When La2Al2Ge3 [C2/m] is calculated with DFT (r2SCAN), the mean Bader charge (La) is 1.45 e, the mean Bader charge (Al) is 1.53 e and the mean Bader charge (Ge) is -1.98 e.

When C8H5F3OS [#14] is calculated with r2SCAN+rVV10, the mean Bader basin volume (C) is 9.7 Å³, the mean Bader basin volume (H) is 6.2 Å³, the mean Bader basin volume (O) is 18.6 Å³, the mean Bader basin volume (S) is 25.5 Å³ and the mean Bader basin volume (F) is 15.0 Å³.

When CoNiMg14O16 [#47] is calculated with r2SCAN+U, the electrons per atom (filled shells, Ni 3d) is 8.2, the band centre from the valence band top (filled shells, Ni 3d) is -2.78 eV, the electrons per atom (filled shells, Co 3d) is 7.2, the band centre from the valence band top (filled shells, Co 3d) is -2.40 eV, the electrons per atom (filled shells, O 2p) is 5.5 and the band centre from the valence band top (filled shells, O 2p) is -2.78 eV.

We ran DFT (r2SCAN) on RhPdB [Fdd2] and found that its absorption of a small sphere in water (400 to 700 nm) is 17 μm²/μm³ and its absorption of a small sphere in water (700 to 1350 nm) is 5.2 μm²/μm³.

When Cu2HfSi [Cmcm] is calculated with DFT (r2SCAN), the mean Bader charge (Cu) is -0.51 e, the mean Bader charge (Hf) is 1.65 e and the mean Bader charge (Si) is -0.64 e.

We ran DFT (r2SCAN) on SnGaCuRhLa [#129] and found that its absorption of a small sphere in water (400 to 700 nm) is 24 μm²/μm³ and its absorption of a small sphere in water (700 to 1350 nm) is 5.3 μm²/μm³.

When TaPd5Al2 [I4/mmm] is calculated with DFT (r2SCAN), the magnetisation is 0.018 T and the spin polarisation at Fermi level is 18 %.

We ran DFT (r2SCAN) on VAl10 [Fd-3m] and found that its states at the Fermi level is 0.40 per eV per atom.

We ran DFT (r2SCAN) on ScPd6Ga [Cmmm] and found that its colour CIELAB (L*) is 80, its colour CIELAB (a*) is 1, its colour CIELAB (b*) is -2 and its colour CIELAB (C*) is 2.

We ran DFT (r2SCAN) on NaCl-type InP and found that its shear modulus is 42.2 GPa, its Young's modulus is 109 GPa, its Poisson ratio is 0.29, its density is 5.84 g/cm³, its hydrostatic bulk modulus is 85.1 GPa and its universal anisotropy index is 0.38. Experimentally, it has a bulk modulus of 130 GPa (6-coordinate, high-pressure phase). Experimentally, InP (F-43m) has a shear modulus of 34.3 GPa (isotropic average of measured elastic constants), a Young's modulus of 89 GPa and a Poisson's ratio of 0.36. Experimentally, InP (cubic, F-43m) has a density of 4.81 g/cm³ (300 K).

When Au6GeBi2 [#164] is calculated with DFT (r2SCAN), the absorption of a small sphere in water (400 to 700 nm) is 12 μm²/μm³ and the absorption of a small sphere in water (700 to 1350 nm) is 3.7 μm²/μm³.

We ran DFT (r2SCAN) on CeAu2In [Fm-3m] and found that its states at Fermi level with spin-orbit coupling is 0.64 per eV per atom.

When Ga7Rb [#166] is calculated with DFT (r2SCAN), the unscreened plasma energy of free electrons is 2.45 eV, the least unscreened plasma energy over polarisations is 0.78 eV, the lowest plasmon is 11.93 eV, the sunlight absorbed by an opaque piece is 42 %, the daylight through a 10 nm film is 12 % and the width of hyperbolic range is 0.00 eV.

When Mg9Y2Sr [#166] is calculated with DFT (r2SCAN), the nearest neighbours (Mg–Mg) is 3.00 Å, the nearest neighbours (Y–Mg) is 3.46 Å and the nearest neighbours (Sr–Mg) is 3.55 Å.

When VAgAl [P4/nmm] is calculated with DFT (r2SCAN), the resistivity times mean free path along worst axis is 85.3 ×10⁻¹⁶ Ω m².

When C4H10BrNO [#14] is calculated with r2SCAN+rVV10, the quadrupole coupling size (N) is 0.980 MHz, the highest NQR line (N) is 0.960 MHz, the field gradient Vzz (Br) is 5.74 ×10²¹ V/m², the field gradient's asymmetry (Br) is 0.57, the quadrupole coupling size (Br) is 42.9 MHz and the highest NQR line (Br) is 22.6 MHz.